First-principles data

## Ta2GaAl [C2]
PBEsol results
volume: 16.2 Å³ per atom

## Ti3In3Al2 [P-62m]
SevenNet-l3i5 (machine-learned potential) results
volume: 18.7 Å³ per atom

## CoAlSi [P21/m]
MACE-MPA-0 (machine-learned potential) results
volume: 13.7 Å³ per atom

## Ba2In2O5 [P4/mmm]
r2SCAN results
volume: 16.5 Å³ per atom
measured: Ba2In2O5 (Ima2): volume 16.97 Å³/atom (diffraction)

## KRb4CuO2Se [P4/mmm]
MACE-MPA-0 (machine-learned potential) results
volume: 31.2 Å³ per atom

## Zr6PdIn [Pm-3]
PBEsol results
volume: 20.6 Å³ per atom

## B4PBiSb2 [R3m]
PBEsol results
volume: 16.8 Å³ per atom

## ZrSiO4 [P63mc]
HSE06 results
volume: 23.2 Å³ per atom
measured: ZrSiO4 (I41/amd): volume 10.95 Å³/atom (diffraction)

## LiF2 [P-1]
PBEsol+D3 results
volume: 10.9 Å³ per atom

## GeSi7 [P3m1]
r2SCAN results
volume: 20.4 Å³ per atom

## Zr3Se4Te2 [P-3m1]
r²SCAN+D3(BJ) results
volume: 27.3 Å³ per atom

## KInGe [P-6m2]
MACE-MPA-0 (machine-learned potential) results
volume: 33.3 Å³ per atom

## Te2Se [R3m], at 1 GPa
HSE06+D3(BJ) results
volume: 27.6 Å³ per atom

## Ti2CoPb [F-43m]
PBEsol results
volume: 16.0 Å³ per atom

## CrPt [P4/mmm]
PBEsol results
remark: not the ground state
volume: 13.2 Å³ per atom

## B2 PdAl [Pm-3m], -1.2% biaxial strain in the (001) plane
r²SCAN+rVV10 results
remark: doubtful: the k-mesh, or the interpolation on it, may be too coarse
volume: 14.0 Å³ per atom